Task: estimate the r²SCAN result for Rb2Pu3VO12 (space group P1).
Answer: volume 18.4 Å³ per atom

Q: What does r²SCAN give for Mg2Y Laves phase?
A: The volume is 26.1 Å³ per atom.
When it is measured, the volume is 25.65 Å³/atom (diffraction).

Task: estimate the r²SCAN+rVV10 result for trigonal Cl6MgScTl (space group P-31c).
Answer: volume 27.9 Å³ per atom

Task: estimate the r²SCAN result for orthorhombic In2Mg3Rh3 (space group Pmmm).
Answer: volume 16.7 Å³ per atom

Q: What does r²SCAN+rVV10 give for Rb3Ce2NdS6 (space group C2/m)?
A: The volume is 29.4 Å³ per atom.

Task: estimate the r²SCAN+rVV10 result for trigonal AgI6NaPu (space group P312).
Answer: volume 38.2 Å³ per atom

Task: estimate the r²SCAN+U result for Sr2PuVO6 (space group P21/c).
Answer: volume 13.6 Å³ per atom

Q: What does r²SCAN+rVV10 give for triclinic C9H12Br2CuN4O3 (space group P-1)?
A: The volume is 10.3 Å³ per atom.